With DFT-r2SCAN, we obtain for a sheet of Hf3Ti2S5Se5 (Cm) (1 layer) an ionization energy of 5.87 eV.

With DFT-r2SCAN, we obtain for monoclinic MgZnCd4S2Se4 (Cm, No. 8) a volume of 26.1 Å³/atom.

Calculations on cubic Ir6Al2B(111) (Fm-3m, No. 225) (film 9.1 angstroms in thickness) with r2SCAN+rVV10 yield a surface energy of 2.75 J/m2.

Calculations on neutral antisite Bi on the In sublattice in tetragonal Pt9In2Bi (P4/mmm, No. 123) (supercell size: 24 atoms) with DFT-r2SCAN yield a mean outward shift of the defect site's first shell of neighbours of 0.036 Å and a largest shift of a host atom of 0.085 Å.

With DFT-HSE06, we obtain for an Ir-on-Rh substitution in a sheet of RhSbS3 (1/8 substitution) an electron affinity of 4.45 eV.

With DFT-HSE06, we obtain for BaPb3V2O8 (Amm2) a largest spin moment on one atom of 0.861 μB.

Measurements on TiSe2 (1T, normal state (1x1x1), P-3m1) find a band gap of 0.08 eV (300 K, ARPES). Calculations on cubic TiSe2 (Fd-3m, No. 227) with PBEsol+DMFT yield a calculated band gap of 0.00 eV.

Calculations on orthorhombic Ni2CuSn (Pmmm, No. 47) with DFT-r2SCAN yield a density of 9.588 g/cm³, a mean distance to the nearest neighbour of 2.611 Å, a lattice constant a of 3.696 Å, a lattice constant b of 7.419 Å, a lattice constant c of 7.571 Å and a mean distance from Ni to its 12 nearest neighbours of 2.633 Å.

Calculations on tetragonal Pd23SiIn8 (I-4m2, No. 119) with DFT-r2SCAN yield a lattice constant a of 8.176 Å and a lattice constant c of 15.34 Å.

Calculations on La2YIrO7 (Ama2) with SevenNet-0 (machine-learned potential) yield a formation energy of -2.69 eV/atom.

Calculations on the (010) surface of Cu2SiTe3 (Cc) (18.7 Å film) with DFT-HSE06 yield a calculated smallest direct gap of 0.908 eV.

With DFT-r2SCAN, we obtain for the (11-20) surface of KClF6 (R-3) (7.5 Å film) an electron affinity of 5.08 eV.